DFT results

compound & space group & case & method & remark & result & expt. \\
\hline
Na2Ta2V2O11 & R-3m & - & r²SCAN+U & - & calculated minimum direct band gap 2.86 eV & - \\
Li2Pd5F12 & C2/m & - & r²SCAN & - & calculated minimum direct band gap 1.39 eV & - \\
BiTeCl (bismuth tellurium chloride) & Amm2 & - & HSE & - & calculated minimum direct band gap 0.48 eV & BiTeCl (polar hexagonal layered, P63mc): band gap = 0.7 eV (optical spectroscopy) \\
BeGa3SbTe4 & P1 & - & HSE & - & calculated minimum direct band gap 2.03 eV & - \\
AgAsS2 & P21/c & - & GGA-PBE & - & calculated minimum direct band gap 1.17 eV & AgAsS2 (phase not stated): smallest direct gap = 2.14 eV (293 K, photoconductivity spectral maximum) \\
CsNaMoO4 & Cc & - & r²SCANh & - & calculated minimum direct band gap 6.17 eV; calculated density 3.33 g/cm3; ΔE vs. competing phases 32 meV per atom & - \\
brownmillerite-type C2A & - & - & HSE & - & calculated minimum direct band gap 5.31 eV & - \\
Sr2RhH5 & Pmn21 & - & HSE & - & calculated minimum direct band gap 1.43 eV & - \\
ZrCl4 (zirconium chloride) & P2/c & - & GGA-PBE & - & calculated minimum direct band gap 3.77 eV & - \\
AsSeS & Fdd2 & - & r²SCAN & - & calculated minimum direct band gap 2.36 eV & - \\
Na2La2Ti3O10 & I4/mmm & - & r²SCAN & - & calculated minimum direct band gap 2.62 eV & band gap = 3.5 eV (powder) \\
beta-manganese(II) pyrovanadate & - & - & HSE & - & calculated minimum direct band gap 2.93 eV; calculated density 3.80 g/cm3 & density = 3.79 g/cm³ (thortveitite type, pycnometry); Mn2V2O7 (phase not stated): smallest direct gap = 1.75 eV (film, optical direct transition) \\
SiH2Br2 & P21/m & - & HSE & - & calculated minimum direct band gap 5.97 eV & - \\
Sn3Ge2As2Te5 & Cm & - & rev-vdW-DF2 & - & calculated minimum direct band gap 0.17 eV & - \\
LiBaBr3 & P63/m & - & HSEsol & - & calculated minimum direct band gap 5.81 eV; calculated density 4.76 g/cm3; ΔE vs. competing phases 48 meV per atom & - \\
RbKO & P4/nmm & - & HSE & - & calculated minimum direct band gap 3.21 eV & - \\
CaCo4O5 & C2/c & - & r²SCAN+U & - & calculated minimum direct band gap 1.72 eV & - \\
RbVBr3 & P63/mmc & - & GGA-PBE & - & calculated minimum direct band gap 1.48 eV & - \\
La2AuO2F3 & P-3m1 & - & HSE & - & calculated minimum direct band gap 4.13 eV; calculated density 7.25 g/cm3 & - \\
RbMgP & P4/nmm & - & GGA-PBE & - & calculated minimum direct band gap 1.50 eV & - \\
EuTiO3Cl & C2/m & - & r²SCAN & - & calculated minimum direct band gap 0.43 eV & - \\
Pb2TeO5 & C2/c & - & r²SCAN & - & calculated minimum direct band gap 2.95 eV & - \\
CoAsO4 & Imma & no spin & r²SCAN+U & - & calculated minimum direct band gap 1.11 eV & - \\
NiOsO4 & Cmcm & - & r²SCAN & - & calculated minimum direct band gap 0.83 eV & - \\
LaSbSiO6 & P21/m & - & HSE & - & calculated minimum direct band gap 4.58 eV & - \\
SrI2 (strontium diiodide) & P-3m1 & - & HSE & - & calculated minimum direct band gap 4.95 eV & - \\
cubic double perovskite barium magnesium tungstate & - & - & HSE & - & calculated minimum direct band gap 4.47 eV; calculated density 7.24 g/cm3; ΔE vs. competing phases -44 meV per atom & - \\
TmAgP2Se6 & P-31c & - & r²SCAN+rVV10 & 4f levels left out & calculated minimum direct band gap 2.01 eV & - \\
BaAu2Se2 & C2/m & - & HSE & - & calculated minimum direct band gap 1.42 eV & - \\
Rb2Nb2F11 & I4/mmm & - & HSE & - & calculated minimum direct band gap 0.06 eV & - \\
BaThI6 & P-31c & - & HSE & - & calculated minimum direct band gap 4.19 eV & - \\
Na3Cr4O8 & R3m & - & GGA-PBE & - & calculated minimum direct band gap 0.10 eV & - \\